Simulation summary

Sn2NF4I in Pmmm by r2SCAN => density of states within about 0.2 eV of the Fermi energy 0.616 states/eV per atom
GeO7Sc2Si in Cm, No. 8 by MACE-MPA-0 (machine-learned potential) => isotropic shear modulus μ (Hill approximation) 59.84 GPa, Hill-averaged Young's modulus 158.2 GPa, Poisson's ratio (Hill) 0.322, polycrystalline P-wave velocity 7.852 km/s, polycrystalline shear wave velocity 4.022 km/s, Debye characteristic temperature from elastic data 580.3 K
Ge3SSe3Sn in R3m, No. 160 by PBEsol (remark: doubtful: it includes the strain energy of another functional's geometry) => ΔHf -0.33 eV/atom
HfO4Zr in Cmmm, No. 65 by HSE06@PBE => computed band gap 5.59 eV
anatase O2Ti in I41/amd, No. 141, (100) biaxial strain, ε = -2% by SevenNet-l3i5 (machine-learned potential) => V/N 11.5 Å³/atom [measured: unstrained O2Ti (I41/amd): volume = 11.17 Å³/atom (diffraction)]
GeO6Si2 in C2, No. 5 by PBE => me* 0.55 m₀
Mn5Si3-type Si3V5 by PBE => V/N 13.2 Å³/atom [measured: Si3V5 (I4/mcm): volume = 13.21 Å³/atom (diffraction)]
MoN3TaW in R3, No. 146, +4.5% equibiaxial strain in (0001), other strain components zero by PET-MAD-S 1.6 (machine-learned potential) => strain energy 82.90 meV/atom, average in-plane stress (tensile positive) 27.09 GPa
CuPt-type As2GaIn, +2% equibiaxial strain in (0001), other strain components zero by PBEsol => strain energy 8.474 meV/atom, average in-plane stress (tensile positive) 2.638 GPa
tetragonal perovskite BaO3Ti, uniaxial ε_[100] = +1%, ε⊥ = 0 by HSE06 => computed minimum direct band gap 3.637 eV [measured: unstrained BaO3Ti (tetragonal, P4mm): smallest direct gap = 3.13 eV (single crystal, 298 K, from k^2 extrapolation, optical absorption edge)]
AsGa2InP2 in I-4m2, No. 119 by r2SCAN => computed minimum direct band gap 1.171 eV
CaNb2O6 in P42/mnm, No. 136 by rSCAN => orientationally averaged effective hole mass (harmonic average) 2.396 m₀